Simulation summary

Sc<sub>3</sub>FeC<sub>4</sub> in Immm, ISPIN = 1; r2SCAN; mean atomic volume: 11.0 Å³/atom [expt.: Sc3FeC4 (Immm): volume 11.16 Å³/atom (293 K, diffraction)]